Calculated properties

* ordered CdSe₀.₆₂₅Te₀.₃₇₅ (P3m1, trigonal), under biaxial strain of -2% in the (0001) plane: PBEsol calculated band gap 0.00 eV
* AgSbHf₂O₆ (R3, rhombohedral): HSE06 calculated band gap 4.20 eV
* AlInO₃ (P6₃/mmc, hexagonal): PBE density 5.603 g/cm³, mean distance to the nearest neighbour 1.958 Å, lattice constant a 3.286 Å, lattice constant c 12.03 Å, mean distance from the Al site to its 5 nearest neighbours 1.898 Å
* BAl₂Sb₃ (I4̄m2, tetragonal): PBEsol (remark: without LO-TO splitting) top optical phonon 497 cm-1
* β-P₄S₅: rev-vdW-DF2 volume 22.5 Å³/atom; vs observed: volume = 23.20 Å³/atom (diffraction)
* InGaO₃ (R32, rhombohedral), (101̄0) biaxial strain, ε_∥ = -2.25%, ε_⊥ = 0: PBE lowest optical phonon at the zone centre (negative if imaginary) 131.1 cm⁻¹, mean electronic relative permittivity 4.690, long-wavelength refractive index (mean over directions) 2.166
* SnO₂ (P6₂22, hexagonal): HSE06@PBE calculated smallest direct gap 3.529 eV; vs observed: SnO2 (rutile, P42/mnm): band gap = 3.8 eV (powder, UV-vis-NIR diffuse reflectance)
* Al₂BAs₃ (P3m1, trigonal), lattice parameters set to Ga₂BAs₃ values: HSE06 calculated smallest direct gap 0.997 eV
* CaCu5-type ThCo₅: PET-OMat-S (machine-learned potential) volume 14.0 Å³/atom; vs observed: volume = 14.43 Å³/atom (diffraction)
* Sr (Im3̄m, cubic): PBEsol elastic constant C44 15.10 GPa, Poisson's ratio (Hill average) 0.267; vs observed: Sr (Fm-3m): Poisson's ratio = 0.284
* Mg₂SnSe₆O, 2D sheet: PBE+D3 (remark: doubtful) electron affinity 4.51 eV
* Ag4In (P-6m2), +2.4% biaxial strain in the (0001) plane: SevenNet-l3i5 (machine-learned potential) volume 19.7 Å³/atom
* RuIrNi (I4mm, tetragonal): PET-OMat-S (machine-learned potential) volume 13.1 Å³/atom
* In2GaAlAs4 (P3m1): GFN1-xTB (tight binding) volume 24.7 Å³/atom
* Rb₂ZrF₆ (P3̄m1, trigonal): PBE (remark: without LO-TO splitting) top optical phonon 554 cm-1
* CdS (P6₃mc, hexagonal): r2SCAN mean electron mass 0.16 m_e; vs observed: CdS (phase not stated): electron mass = 0.2 m_e (isotropic)